Computed values

We ran revPBE on tetragonal GeZr$_2$O$_6$ in I4/mmm, No. 139 (remark: doubtful) and found that its electronic DOS in a window of about ±0.2 eV centered on the Fermi energy is 0.014 states/eV per atom.
In the lab, unstrained BaTiO3 (P4mm) shows a band gap of 3.1 eV (powder, diffuse reflectance). We ran vdW-DF-cx on orthorhombic BaTiO$_3$ in Amm2, No. 38 (+3.6% equibiaxial strain in (001), other strain components zero) and found that its theoretical band gap is 2.2 eV.
When perovskite KZnF3 in Pm-3m (+2% uniaxial strain along [001], other dimensions held) is calculated with PBE (remark: doubtful), the directionally averaged hole effective mass (harmonic mean) is 1.117 m_e.
When orthorhombic SrSbBr in Fdd2, No. 43 (cell parameters taken from BaSbBr) is calculated with PBEsol (remark: doubtful: the gap is so narrow that the bands may be crossed or inverted), the theoretical minimum vertical band gap is 0.198 eV.